[PBE] AgAs₂ (No. 139): volume per atom = 21.4 Å^3/atom
[MACE-MPA-0 (machine-learned potential)] NbScCa₂O₆ (No. 123): volume per atom = 13.3 Å^3/atom
[LDA] Pd₂BaP₂ (No. 123): volume per atom = 19.4 Å^3/atom
[PBEsol] AlSc₃Zn₂O₈ (No. 166): volume per atom = 11.2 Å^3/atom
[PBEsol] cubic Y₂O₃ (No. 206): volume per atom = 14.6 Å^3/atom [observed: volume = 14.87 Å³/atom (diffraction)]
[rev-vdW-DF2] SnCdO2 (Cm): volume per atom = 16.2 Å^3/atom
[CHGNet 0.3.0 (machine-learned potential)] YNi2B2C (I4/mmm): volume per atom = 10.9 Å^3/atom
[PBE] InSc₆N₇ (No. 71), uniaxial [010] strain of -3%: volume per atom = 11.6 Å^3/atom
[PET-OMAD-S (machine-learned potential)] PbCdTe₂ (No. 115): volume per atom = 40.1 Å^3/atom
[LDA] MgGe₂TiTe₅ (No. 156): volume per atom = 26.3 Å^3/atom
[PET-OMat-S (machine-learned potential)] Si6CSn5 (Cm), -2.4% uniaxial strain along [100]: volume per atom = 22.1 Å^3/atom
[r2SCAN] MgGeSi₂N₄ (No. 82), at a pressure of 4 GPa: volume per atom = 11.1 Å^3/atom
[PBE] BaBrI (No. 216), at a pressure of 4 GPa: volume per atom = 38.6 Å^3/atom
[PBE] Cd₂K₂PSb (No. 156): volume per atom = 36.2 Å^3/atom
[RPBE] CdSiO3 (R-3c): volume per atom = 9.8 Å^3/atom [observed: CdSiO3 (P21/c): volume = 12.62 Å³/atom (293 K, diffraction)]
[PBEsol] Hf₂N₂S (No. 71): volume per atom = 16.2 Å^3/atom
[MACE-MPA-0 (machine-learned potential)] HfSiS (No. 129), +1% (001) biaxial strain: volume per atom = 16.8 Å^3/atom [observed: unstrained HfSiS (P4/nmm): volume = 16.52 Å³/atom (diffraction)]
[PBEsol] SnSi5C2Ge4 (Pm), -0.5% biaxial strain in the (001) plane: volume per atom = 17.5 Å^3/atom
[PBEsol] NiPdSi₂ (No. 31): volume per atom = 13.3 Å^3/atom
[PBEsol] IrAg (R-3m): volume per atom = 15.1 Å^3/atom
[PBE] MgO (F-43m): volume per atom = 12.6 Å^3/atom [observed: MgO (Fm-3m): volume = 9.34 Å³/atom (diffraction)]
[LDA] GaLiO₂ (No. 194): volume per atom = 10.5 Å^3/atom [observed: GaLiO2 (Pna21): volume = 10.75 Å³/atom (diffraction)]
[PBE] Co₅Mn₃ (No. 229): volume per atom = 11.6 Å^3/atom
[rev-vdW-DF2] SnSiWO₆ (No. 146): volume per atom = 13.1 Å^3/atom
[LDA] Sr2TiRuO6 (P4/mmm): volume per atom = 11.4 Å^3/atom
[PET-MAD-S 1.6 (machine-learned potential)] AlMg₅Li₆ (No. 156): volume per atom = 20.1 Å^3/atom
[SevenNet-l3i5 (machine-learned potential)] Ba2TiMnO6 (P4/mmm) (remark: not the ground state): volume per atom = 13.0 Å^3/atom
[PBEsol] Na₂PO₈F (No. 143): volume per atom = 18.1 Å^3/atom
[PET-OMat-S (machine-learned potential)] FeB-type NiY: volume per atom = 20.2 Å^3/atom [observed: volume = 20.34 Å³/atom (diffraction)]
[Buckingham (force field)] TiO₂-II (No. 60), -3% (010) biaxial strain: volume per atom = 9.7 Å^3/atom [observed: unstrained TiO2 (P42/mnm): volume = 10.41 Å³/atom (diffraction)]
[PBE] FeSrCO₂ (No. 123): volume per atom = 12.0 Å^3/atom
[PBEsol] AgF (No. 221), -2% (001) biaxial strain: volume per atom = 12.7 Å^3/atom [observed: unstrained AgF (Fm-3m): volume = 14.89 Å³/atom (diffraction)]